Calculated properties

Calculations on antiperovskite tetramanganese nitride with LDA yield a volume of 9.7 Å3/atom. Experimentally, Mn4N (Pm-3m) has a volume of 11.57 Å³/atom (diffraction).